DFT results

With DFT (PBEsol), we obtain for Si3As3N(0001) surface (space group P63/m) (9.6 Å film) an electron affinity (EA) of 4.08 eV.

Experimentally, CdTe (F-43m) has an electron affinity of 4.28 eV. Calculations on cubic CdTe(1 1 0) surface (space group F-43m) (4.6 Å film) with revPBE yield an electron affinity (EA) of 2.96 eV.

Calculations on an atomically thin sheet of BiSbTe3 (space group P2/m) (1 layer) with PBE+D3(BJ) yield an electron affinity (EA) of 4.24 eV.

Calculations on a slab cut parallel to the (001) plane of GeO2 (about 11 Å thick) with PBE+D3(BJ) yield an electron affinity (EA) of 6.03 eV.

Calculations on an atomically thin sheet of ordered InSe0.75S0.25 (space group C2/m) (2 layers) with DFT (r2SCAN) yield an electron affinity (EA) of 4.38 eV.

Calculations on ordered InSe0.5S0.5(1 0 0) surface (space group Pmn21) (8.1 Å film) with DFT (PBEsol) yield an electron affinity (EA) of 4.53 eV.

With DFT (PBEsol), we obtain for CrTaO4(1 0 0) surface (space group Pmn21) (9.1 Å film) an electron affinity (EA) of 4.71 eV.

Calculations on hexagonal diamond Si(0001) surface (space group P63/mmc) (15.9 Å film, hydrogen-capped) with DFT (PBEsol) yield an electron affinity (EA) of 3.92 eV.

With DFT (PBE), we obtain for the (11-20) surface of La2ScAlO6 (space group R-3) (11.2 Å film) an electron affinity (EA) of 2.07 eV.

With hybrid DFT (HSE06), we obtain for In2AlP2Sb(0 1 0) surface (space group Imm2) (6.4 Å film) an electron affinity (EA) of 4.56 eV.

With HSE06@PBE, we obtain for ordered Ge0.25Si0.75(0 0 1) surface (space group P2/m) (6.8 Å film, hydrogen-capped) an electron affinity (EA) of 3.28 eV.

As measured, MoTe2 (P63/mmc) has an electron affinity of 4.14 eV (film, 5.6 nm, UPS valence edge combined with the Tauc gap). With rev-vdW-DF2, we obtain for an atomically thin sheet of 2H-MoTe2 (space group P63/mmc) (1 layer) an electron affinity (EA) of 4.00 eV.

With HSE06@PBE, we obtain for Ga2Te3(0 1 0) surface (space group Cc) (12.9 Å film) an electron affinity (EA) of 4.12 eV.

Calculations on cubic Ag2O(1 1 1) surface (space group Pn-3m) (11.1 Å film) with revTPSS yield an electron affinity (EA) of 4.50 eV.

Calculations on an atomically thin sheet of ScInSb4Se8Br2 with rev-vdW-DF2 yield an electron affinity (EA) of 4.49 eV.

With DFT (PBE), we obtain for ordered Si0.5Ge0.5(11-20) surface (space group P-3m1) (5.9 Å film, hydrogen-capped) an electron affinity (EA) of 3.15 eV.